DFT results

Within GGA-PBEsol, rhombohedral Al5P2As3 (space group #160) is found to have a hole mass (harmonic mean over directions) of 0.283 m_e.

Experimentally, NiTe (P63/mmc) has a volume of 18.15 Å³/atom (diffraction). NiAs-type nickel(II) telluride (space group #194) was studied in GGA-PBEsol, where its volume equals 17.7 Å³ per atom.

Ge3C (space group P63mc) (+0.75% biaxial strain in the (0001) plane) was studied in MACE-MPA-0 (machine-learned potential), where its volume equals 17.1 Å³ per atom.

CuPt-ordered GaAlAs2 (+1.5% uniaxial strain along [1-100]) was studied in HSE06@PBE, where its theoretical smallest direct gap equals 1.191 eV.

Within EAM (force field), L10 NiFe (space group P4/mmm) (+3% uniaxial strain along [001], other dimensions held) is found to have a lowest optical phonon at the zone centre (negative if imaginary) of 178.0 cm⁻¹.

An ultrathin sheet of Hg2ClBr3 was studied in PBE+D3(BJ) (remark: doubtful: it relaxed to a cell whose proportions differ from the given one's by over 8%), where its theoretical smallest direct gap equals 2.705 eV.

monoclinic Ga4N3F3 (space group #5) was studied in PET-MAD-S 1.6 (machine-learned potential) (remark: without LO-TO splitting), where its highest zone-center phonon equals 779 cm⁻¹.

Within PBE0, tetragonal Ba4Zr3SnO12 (space group #123) is found to have a theoretical smallest direct gap of 5.413 eV.

orthorhombic BaAl2HfO6 (space group #44) was studied in PW91 (remark: doubtful: it includes the strain energy of another functional's geometry), where its formation energy equals -3.07 eV per atom.

La2ScTa (space group Pmm2) was studied in vdW-DF-cx (remark: doubtful), where its mean Fermi velocity equals 2.384 10⁵ m/s.

In the lab, SrSnO3 (Pnma) shows a volume of 13.07 Å³/atom (diffraction). Within LDA, tetragonal SrSnO3 (space group I4/mcm) is found to have a volume of 13.1 Å³ per atom.

Within GGA-PBE, TiMoSe2Te2 (space group Pm) (remark: doubtful: it includes the strain energy of another functional's geometry) is found to have a formation energy of -0.53 eV per atom.

Within PBE+D3(BJ), In2BiF (space group P4/nmm) is found to have a volume of 25.5 Å³ per atom.

Within PET-OMat-S (machine-learned potential), Mn2SbBi (space group P-6m2) is found to have a volume of 22.0 Å³ per atom.

Within GGA-PBEsol, an ultrathin sheet of ReSSe (on the lattice of WSSe) (remark: without LO-TO splitting) is found to have a highest zone-center phonon of 375 cm⁻¹.

MgCu3O4 (space group Cm) was studied in SevenNet-0 (machine-learned potential), where its bulk modulus equals 116 GPa.